r2SCAN meta-GGA gives HfTi$_{3}$C$_{3}$Si [R3m] (+0.5% [0001] uniaxial strain) a length of lattice vector a of 3.138 Å, a unit cell dimension c of 34.66 Å, a theoretical density of 6.508 g/cm³, an average nearest-neighbour interatomic distance of 2.218 Å, a distance from titanium to the closest atom in its first coordination shell of 2.101 Å and a distance from Ti to its farthest first-shell neighbor of 2.248 Å.
r2SCAN meta-GGA gives InBPSb [P3m1] (-3.6% uniaxial strain along [1-100]) a length of lattice vector a of 3.809 Å, a unit cell dimension c of 6.650 Å, a theoretical density of 5.407 g/cm³, an average nearest-neighbour interatomic distance of 2.187 Å, a distance from antimony to the closest atom in its first coordination shell of 2.322 Å and a distance from Sb to its farthest first-shell neighbor of 2.371 Å.
r2SCAN meta-GGA gives Ru$_{6}$Al$_{4}$SiGe [C2/m] (+0.5% [100] uniaxial strain) a length of lattice vector a of 8.451 Å, a lattice parameter b of 5.931 Å, a unit cell dimension c of 6.630 Å, a theoretical density of 8.595 g/cm³, an average nearest-neighbour interatomic distance of 2.541 Å and a distance from silicon to the closest atom in its first coordination shell of 2.503 Å.
DFT (PBEsol) predicts that a freestanding sheet of AgP$_{2}$BiSe$_{6}$ has a length of lattice vector a of 6.592 Å, an average nearest-neighbour interatomic distance of 2.326 Å and a thickness between the outermost atoms of 3.518 Å.
rVV10 predicts that C$_{8}$H$_{8}$BrNO$_{2}$ [P2$_{1}$] has a length of lattice vector a of 3.839 Å, a lattice parameter b of 9.098 Å, a unit cell dimension c of 11.83 Å, a theoretical density of 1.865 g/cm³, an average nearest-neighbour interatomic distance of 1.195 Å and a lattice angle β of the conventional cell of 97.56 degrees. In the lab, it shows a = 3.985, b = 9.108, c = 12.141 Å (single crystal, 296 K, single-crystal X-ray diffraction, on the paper's own axes).
r2SCAN meta-GGA predicts that NbCo$_{3}$ [R$\bar{3}$m] has a length of lattice vector a of 5.110 Å, a unit cell dimension c of 18.58 Å, a theoretical density of 9.595 g/cm³ and an average nearest-neighbour interatomic distance of 2.466 Å.
r2SCAN meta-GGA predicts that W3Mo2 [Fmmm] has a length of lattice vector a of 3.164 Å, a lattice parameter b of 4.491 Å, a unit cell dimension c of 22.34 Å, a theoretical density of 15.56 g/cm³, an average nearest-neighbour interatomic distance of 2.736 Å and a distance from tungsten to the closest atom in its first coordination shell of 2.735 Å.
HSE06 hybrid DFT gives Mg$_{2}$SbAs$_{3}$ [Cmc2$_{1}$] (under an applied pressure of 1 GPa) a length of lattice vector a of 12.79 Å, a lattice parameter b of 7.330 Å, a unit cell dimension c of 6.908 Å, a theoretical density of 4.051 g/cm³, an average nearest-neighbour interatomic distance of 2.563 Å and a distance from antimony to the closest atom in its first coordination shell of 2.530 Å.
HSE06 hybrid DFT predicts that β-CsPbBr$_{3}$ (-3% [001] uniaxial strain) has a length of lattice vector a of 8.346 Å, a unit cell dimension c of 5.853 Å, a theoretical density of 4.723 g/cm³, an average nearest-neighbour interatomic distance of 3.125 Å, a distance from cesium to the closest atom in its first coordination shell of 3.741 Å and a distance from Cs to its farthest first-shell neighbor of 4.173 Å. Measurements on unstrained CsPbBr3 (orthorhombic, Pnma) find a density of 4.87 g/cm³ (300 K).
r2SCAN meta-GGA predicts that In3Ga2P4As [I-4m2] has a length of lattice vector a of 4.064 Å, a unit cell dimension c of 28.98 Å, a theoretical density of 4.738 g/cm³ and an average nearest-neighbour interatomic distance of 2.465 Å.
HSE06 hybrid DFT gives Ta2SnO6 [C2/c] (+1% uniaxial strain along [010]) a length of lattice vector a of 17.22 Å, a lattice parameter b of 4.915 Å, a unit cell dimension c of 5.545 Å, a theoretical density of 8.162 g/cm³, an average nearest-neighbour interatomic distance of 1.931 Å and a distance from tantalum to the closest atom in its first coordination shell of 1.865 Å.
r2SCAN+rVV10 gives MoSe$_{2}$ [C2/m] (biaxial ε$_{∥}$ = +2.25%, (100) plane) a length of lattice vector a of 13.52 Å, a lattice parameter b of 3.369 Å, a unit cell dimension c of 6.066 Å, a theoretical density of 6.631 g/cm³, an average nearest-neighbour interatomic distance of 2.545 Å and a distance from molybdenum to the closest atom in its first coordination shell of 2.509 Å. When unstrained MoSe2 (2H, P63/mmc) is measured, the density is 6.98 g/cm³.
r2SCAN meta-GGA gives ZrTa$_{3}$Ga$_{2}$ [Fmm2] a length of lattice vector a of 5.167 Å, a lattice parameter b of 9.077 Å, a unit cell dimension c of 8.959 Å, a theoretical density of 12.23 g/cm³ and an average nearest-neighbour interatomic distance of 2.680 Å.
r2SCAN meta-GGA gives RaCr$_{2}$Bi$_{2}$ [I4/mmm] a length of lattice vector a of 4.878 Å, a unit cell dimension c of 12.72 Å, a theoretical density of 8.207 g/cm³, an average nearest-neighbour interatomic distance of 3.043 Å, a distance from radium to the closest atom in its first coordination shell of 3.857 Å and a distance from Ra to its farthest first-shell neighbor of 4.008 Å.
r2SCAN meta-GGA gives Ba$_{3}$MnSb$_{2}$O$_{6}$ [P$\bar{3}$m1] (under an applied pressure of 6 GPa) a length of lattice vector a of 5.735 Å, a unit cell dimension c of 6.857 Å, a theoretical density of 6.857 g/cm³, an average nearest-neighbour interatomic distance of 2.212 Å, a distance from oxygen to the closest atom in its first coordination shell of 2.022 Å and a distance from O to its farthest first-shell neighbor of 2.106 Å.
r2SCAN+D3(BJ) predicts that NbW3Se6Te2 [P-6m2] (+1.6% uniaxial strain along [1-100]) has a length of lattice vector a of 3.388 Å, a unit cell dimension c of 26.93 Å, a theoretical density of 8.618 g/cm³, an average nearest-neighbour interatomic distance of 2.596 Å, a distance from selenium to the closest atom in its first coordination shell of 2.539 Å and a distance from Se to its farthest first-shell neighbor of 2.556 Å.
r2SCAN meta-GGA predicts that NbW [Amm2] (+1.6% [001] uniaxial strain) has a length of lattice vector a of 3.207 Å, a lattice parameter b of 4.526 Å, a unit cell dimension c of 13.96 Å, a theoretical density of 13.61 g/cm³, an average nearest-neighbour interatomic distance of 2.767 Å and a distance from niobium to the closest atom in its first coordination shell of 2.773 Å.
r2SCAN meta-GGA gives NaHg [Pmma] (optimized at 4 GPa from a Cmcm starting geometry) a length of lattice vector a of 5.056 Å, a lattice parameter b of 3.251 Å, a unit cell dimension c of 5.270 Å, a theoretical density of 8.572 g/cm³, an average nearest-neighbour interatomic distance of 3.058 Å and a smallest separation between any mercury atom and another atom of 3.058 Å.
r2SCAN meta-GGA gives TiZnAl [P6$_{3}$/mmc] (+1% [1$\bar{1}$00] uniaxial strain) a length of lattice vector a of 4.281 Å, a unit cell dimension c of 5.852 Å, a theoretical density of 5.045 g/cm³, an average nearest-neighbour interatomic distance of 2.592 Å, a distance from zinc to the closest atom in its first coordination shell of 2.460 Å and a distance from Zn to its farthest first-shell neighbor of 2.472 Å.
r2SCAN meta-GGA gives Pt3Ge [I4/mcm] (at 9 GPa) a length of lattice vector a of 5.460 Å, a unit cell dimension c of 7.920 Å, a theoretical density of 18.51 g/cm³, an average nearest-neighbour interatomic distance of 2.543 Å, a distance from germanium to the closest atom in its first coordination shell of 2.481 Å and a distance from Ge to its farthest first-shell neighbor of 3.085 Å.
r2SCAN+rVV10 gives ScGe$_{2}$SbTe$_{5}$ [P3m1] (biaxial ε$_{∥}$ = +1%, (0001) plane) a length of lattice vector a of 4.247 Å, a unit cell dimension c of 16.96 Å, a theoretical density of 5.957 g/cm³, an average nearest-neighbour interatomic distance of 2.933 Å, a distance from scandium to the closest atom in its first coordination shell of 2.886 Å and a distance from Sc to its farthest first-shell neighbor of 3.039 Å.
HSE06 hybrid DFT gives Sc$_{2}$Se$_{2}$Te [Immm] (biaxial ε$_{∥}$ = -0.5%, (001) plane) a length of lattice vector a of 3.950 Å, a lattice parameter b of 5.339 Å, a unit cell dimension c of 12.71 Å, a theoretical density of 4.650 g/cm³, an average nearest-neighbour interatomic distance of 2.728 Å and a distance from tellurium to the closest atom in its first coordination shell of 2.900 Å.
r2SCAN meta-GGA gives Mg$_{2}$Ag$_{3}$Cd$_{3}$ [P$\bar{6}$m2] (-0.8% [1$\bar{1}$00] uniaxial strain) a length of lattice vector a of 6.005 Å, a unit cell dimension c of 4.802 Å, a theoretical density of 7.812 g/cm³, an average nearest-neighbour interatomic distance of 2.959 Å, a distance from magnesium to the closest atom in its first coordination shell of 2.952 Å and a distance from Mg to its farthest first-shell neighbor of 3.028 Å.
r2SCAN+D3(BJ) gives GaBiSe$_{2}$Te [P3m1] (biaxial ε$_{∥}$ = -0.8%, (0001) plane) a length of lattice vector a of 3.932 Å, a unit cell dimension c of 9.923 Å, a theoretical density of 7.051 g/cm³, an average nearest-neighbour interatomic distance of 2.772 Å, a distance from gallium to the closest atom in its first coordination shell of 2.568 Å and a distance from Ga to its farthest first-shell neighbor of 2.789 Å.
r2SCAN meta-GGA gives VFe$_{5}$S$_{8}$ [Pm] a length of lattice vector a of 8.714 Å, a lattice parameter b of 3.219 Å, a unit cell dimension c of 8.796 Å, a theoretical density of 4.489 g/cm³, an average nearest-neighbour interatomic distance of 2.198 Å and a lattice angle β of the conventional cell of 118.4 degrees.
r2SCAN meta-GGA gives TaSiGe [P3$_{1}$12] (-0.8% [0001] uniaxial strain) a length of lattice vector a of 4.882 Å, a unit cell dimension c of 6.596 Å, a theoretical density of 10.31 g/cm³, an average nearest-neighbour interatomic distance of 2.597 Å, a distance from germanium to the closest atom in its first coordination shell of 2.585 Å and a distance from Ge to its farthest first-shell neighbor of 2.885 Å.
DFT (PBEsol) predicts that LaHfP$_{2}$ [R$\bar{3}$m] has a length of lattice vector a of 3.876 Å, a unit cell dimension c of 19.61 Å, a theoretical density of 7.409 g/cm³ and an average nearest-neighbour interatomic distance of 2.711 Å.
r2SCAN+D3(BJ) gives C$_{2}$H$_{2}$N$_{2}$S [Pnma] (under an applied pressure of 4 GPa) (remark: doubtful: two programs disagree under rVV10) a length of lattice vector a of 9.643 Å.
r2SCAN meta-GGA predicts that AgCu2Al4 [R-3m] (at 6 GPa) has a length of lattice vector a of 2.740 Å, a unit cell dimension c of 45.41 Å, a theoretical density of 5.784 g/cm³, an average nearest-neighbour interatomic distance of 2.606 Å, a distance from silver to the closest atom in its first coordination shell of 2.702 Å and a distance from Ag to its farthest first-shell neighbor of 2.740 Å.
r2SCAN meta-GGA predicts that Pb$_{5}$S$_{2}$SeTe$_{2}$ [I4mm] (under an applied pressure of 1.5 GPa) has a length of lattice vector a of 4.382 Å, a unit cell dimension c of 31.33 Å, a theoretical density of 7.919 g/cm³, an average nearest-neighbour interatomic distance of 2.937 Å, a distance from selenium to the closest atom in its first coordination shell of 2.888 Å and a distance from Se to its farthest first-shell neighbor of 3.099 Å.
r2SCAN meta-GGA predicts that La2Hf2O5Se2 [I4/mmm] has a length of lattice vector a of 4.051 Å, a unit cell dimension c of 24.73 Å, a theoretical density of 7.142 g/cm³, an average nearest-neighbour interatomic distance of 2.307 Å, a distance from hafnium to the closest atom in its first coordination shell of 1.925 Å and a distance from Hf to its farthest first-shell neighbor of 2.085 Å.
r2SCAN+D3(BJ) gives Mo3S2Te4 [P3m1] (at 4.5 GPa) a length of lattice vector a of 3.343 Å, a unit cell dimension c of 19.94 Å, a theoretical density of 7.421 g/cm³ and an average nearest-neighbour interatomic distance of 2.598 Å.